According to SevenNet-0 (machine-learned potential), Mg2GeSiO6 [Cc] ((010) in-plane biaxial strain of +2.4%) has a volume of 11 Å³/atom.
According to DFT-PBE, ZrTi5N6 [C2/m] (+2% biaxial strain in the (001) plane) has a volume of 10 Å³/atom.
At the EAM (force field) level, CuAl2 (copper dialuminide) [I4/mmm] ((001) in-plane biaxial strain of +2.4%) shows a volume of 14 Å³/atom. As measured, unstrained CuAl2 (I4/mcm) has a volume of 14.96 Å³/atom (diffraction).
At the PET-MAD-S 1.6+D3(BJ) (machine-learned potential) level, hydrogen bromide phase III shows a volume of 22 Å³/atom. As measured, it has a volume of 23.36 Å³/atom (diffraction).
At the DFT-PBEsol level, L12 yttrium trialuminide [Pm-3m] shows a volume of 19 Å³/atom.
According to PBE+D3(BJ), Sb4Se3S3 [Pmn21] ((010) in-plane biaxial strain of -1.6%) has a volume of 25 Å³/atom.
According to DFT (r2SCAN), cubic cesium lead bromide has a volume of 42 Å³/atom. In the lab, CsPbBr3 (Pm-3m) shows a volume of 40.45 Å³/atom (diffraction).
At the DFT-PBE level, Cu5S3Se2 [R3m] shows a volume of 19 Å³/atom.
According to DFT (LDA), bcc iron [Im-3m] (uniaxial [110] strain of +2.25%) has a volume of 11 Å³/atom. When unstrained Fe (Im-3m) is measured, the volume is 11.78 Å³/atom (298 K, diffraction).
At the AM05 level, ZnSiPBi [R3m] (at 1 GPa) shows a volume of 24 Å³/atom.
At the GFN1-xTB (tight binding) level, alpha-gallium nitride shows a volume of 13 Å³/atom. Experiment gives it a volume of 11.52 Å³/atom (diffraction).
At the PBE+D3(BJ) level, lead cadmium selenide (PbCdSe2) [P-6m2] shows a volume of 33 Å³/atom.
At the DFT (LDA) level, baddeleyite-type hafnia shows a volume of 11 Å³/atom. In the lab, it shows a volume of 11.53 Å³/atom (diffraction).
According to Stillinger-Weber (force field), HgZn7SeTe7 [Pm] (+1% uniaxial strain along [001]) has a volume of 28 Å³/atom.
At the MACE-MPA-0 (machine-learned potential) level, SnSi4Ge5 [Imm2] shows a volume of 23 Å³/atom.
According to PBE+U, ilmenite (TiFeO3) has a volume of 11 Å³/atom. Measurements on TiFeO3 (R-3) find a volume of 10.53 Å³/atom (diffraction).